First-principles data

Calculations on Ba3Al4 (space group Immm) with PET-MAD-S 1.6 (machine-learned potential) yield a mean atomic volume of 35 Å³ per atom.

Calculations on ordered Mg₀.₅Hg₀.₅S (space group Pmc2₁) with SevenNet-0+D3(BJ) (machine-learned potential) yield a mean atomic volume of 24 Å³ per atom.

With PBEsol, we obtain for NbMoW₆ (space group Pmmm) a mean atomic volume of 16 Å³ per atom.

With r²SCAN, we obtain for roterbärite (CuPdBiSe₃) a mean atomic volume of 23 Å³ per atom. Experimentally, it has a volume of 22.66 Å³/atom (diffraction).

With PET-OMat-S (machine-learned potential), we obtain for Cs2ThI6 (space group Fm-3m) a mean atomic volume of 53 Å³ per atom.

With PBEsol, we obtain for RuRh₂Pd (space group P4/mmm) a mean atomic volume of 14 Å³ per atom.

Calculations on Bi2Se2Te (space group R3m) with r²SCAN+D4 yield a mean atomic volume of 31 Å³ per atom. Measurements on Bi2Se2Te (R-3m) find a volume of 29.43 Å³/atom (diffraction).

Calculations on LaAlOSe₂ (space group C2/m) with r²SCAN yield a mean atomic volume of 19 Å³ per atom.

Calculations on BaIrO₂ (space group Cmcm) with MACE-MPA-0 (machine-learned potential) yield a mean atomic volume of 17 Å³ per atom.

With PBEsol, we obtain for InGa₂Y₃N₆ (space group Amm2) a mean atomic volume of 15 Å³ per atom.

Calculations on AgZn₂AlS₄ (space group I4̄2m) with LDA yield a mean atomic volume of 19 Å³ per atom.

Calculations on Sb₂STe₂ (space group P2/m) with PET-OMat-S+D3(BJ) (machine-learned potential) yield a mean atomic volume of 29 Å³ per atom.

With r²SCAN, we obtain for In₂SiS₅ (space group P1) a mean atomic volume of 28 Å³ per atom.

With r²SCAN, we obtain for BeCu₂GeSe₄ (space group Amm2) a mean atomic volume of 20 Å³ per atom.

With r²SCAN, we obtain for TaW₄ (space group I4/m) a mean atomic volume of 16 Å³ per atom.

With Stillinger-Weber (force field), we obtain for CdHg₂Zn₃Te₆ (space group P31m) a mean atomic volume of 31 Å³ per atom.